Simulation summary

* Pt5Mg (Cmmm), under uniaxial strain of +1.5% in the [100] direction: r2SCAN+SOC density of states within about 0.2 eV of the Fermi energy 0.753 states/eV per atom
* CeSeH (P63/mmc): PBEsol+SOC density of states within about 0.2 eV of the Fermi energy 2.202 states/eV per atom, maximum site-projected spin moment 0.832 μ_B, max. abs. orbital moment on a single atom 0.783 μ_B
* In3N2As (P3m1): HSE06 density of states within about 0.2 eV of the Fermi energy 0.089 states/eV per atom
* HfTi2S5Se (P3m1): optPBE-vdW density of states within about 0.2 eV of the Fermi energy 0.157 states/eV per atom
* Ga2Sc4N (I4/mmm): PBEsol density of states within about 0.2 eV of the Fermi energy 0.601 states/eV per atom, G_Hill 34.52 GPa, Young's modulus (Voigt–Reuss–Hill average) 92.13 GPa, elastic modulus C11 202.6 GPa, elastic modulus C12 35.99 GPa, elastic modulus C13 52.44 GPa
* CuV2Si (P4/mmm), constrained to the V2CuAl lattice: r2SCAN density of states within about 0.2 eV of the Fermi energy 0.507 states/eV per atom, unscreened plasma energy averaged over polarisation directions 4.723 eV, ωp (basal plane) 5.081 eV, ħω_p,c 3.910 eV, orientationally averaged ρλ figure of merit 11.40 10⁻¹⁶ Ω m², product of resistivity and electron mean free path in the ab plane 10.03 10⁻¹⁶ Ω m²
* HfSnSe2Te2 (P3m1): r2SCAN density of states within about 0.2 eV of the Fermi energy 0.141 states/eV per atom
* Pt3TeS2Se3 (Cm): r2SCAN+D3(BJ) density of states within about 0.2 eV of the Fermi energy 0.101 states/eV per atom
* CrSeTe (P3m1): LDA density of states within about 0.2 eV of the Fermi energy 0.597 states/eV per atom, ⟨vF⟩ 3.876 10⁵ m/s, degree of spin polarisation around EF 57.24 %, maximum site-projected spin moment 2.454 μ_B
* Ge6SiC (P3m1), (0001)-plane biaxial strain: +0.75%: GFN1-xTB (tight binding) density of states within about 0.2 eV of the Fermi energy 0.135 states/eV per atom, energy difference ΔE with respect to the unstrained lattice 1.374 meV/atom, mean in-plane stress (negative in compression) 1.299 GPa
* Ga2Mo3HfC2 (P3m1): LDA density of states within about 0.2 eV of the Fermi energy 0.442 states/eV per atom
* RuPt2Zn (I-4m2): HSE06 density of states within about 0.2 eV of the Fermi energy 0.418 states/eV per atom, ⟨vF⟩ 3.217 10⁵ m/s
* Ni4Fe (Immm): PBEsol density of states within about 0.2 eV of the Fermi energy 1.175 states/eV per atom, degree of spin polarisation around EF -71.77 %, maximum site-projected spin moment 2.666 μ_B
* Bi2O2Te (I4/mmm), +1.6% biaxial strain in the (001) plane, other dimensions held: TPSS density of states within about 0.2 eV of the Fermi energy 0.062 states/eV per atom, energy difference ΔE with respect to the unstrained lattice 6.497 meV/atom, mean in-plane stress (negative in compression) 3.183 GPa
* WPt2 (Immm), -2.25% uniaxial strain along [100]: HSE06 density of states within about 0.2 eV of the Fermi energy 0.426 states/eV per atom, ⟨vF⟩ 7.040 10⁵ m/s
* NbTaCN (Pmn21): HSE06 density of states within about 0.2 eV of the Fermi energy 0.282 states/eV per atom
* Ni2Mo (P6/mmm): PBEsol density of states within about 0.2 eV of the Fermi energy 0.861 states/eV per atom, ⟨vF⟩ 4.054 10⁵ m/s, G_Hill 108.7 GPa, Young's modulus (Voigt–Reuss–Hill average) 286.6 GPa, elastic modulus C11 445.5 GPa, elastic modulus C12 209.8 GPa
* Zn2Au2Pd (R-3m): HISS density of states within about 0.2 eV of the Fermi energy 0.180 states/eV per atom
* In2YBa (P4/mmm): r2SCAN+SOC density of states within about 0.2 eV of the Fermi energy 0.641 states/eV per atom, ⟨vF⟩ 4.801 10⁵ m/s
* L12 Pt3Fe, under uniaxial strain of +1.5% in the [110] direction: r2SCAN (remark: not the ground state) density of states within about 0.2 eV of the Fermi energy 0.719 states/eV per atom, ⟨vF⟩ 4.263 10⁵ m/s, degree of spin polarisation around EF -24.43 %, maximum site-projected spin moment 3.579 μ_B, energy difference ΔE with respect to the unstrained lattice 2.312 meV/atom, uniaxial stress (tension positive) 3.332 GPa; vs observed: unstrained Pt3Fe (Pm-3m): ordered moment = 3.3 μB (for Fe, neutron diffraction)
* Zr2SiP3 (P-4m2): HSE06 density of states within about 0.2 eV of the Fermi energy 0.209 states/eV per atom
* manganese diselenide (P63/mmc): PBEsol (remark: not the ground state; doubtful) density of states within about 0.2 eV of the Fermi energy 0.601 states/eV per atom
* Co2ZrCa (P4/mmm): PBEsol (remark: doubtful) density of states within about 0.2 eV of the Fermi energy 0.623 states/eV per atom, ⟨vF⟩ 2.733 10⁵ m/s
* Al2PtNb (P4/mmm): MN15-L density of states within about 0.2 eV of the Fermi energy 0.411 states/eV per atom, ⟨vF⟩ 4.822 10⁵ m/s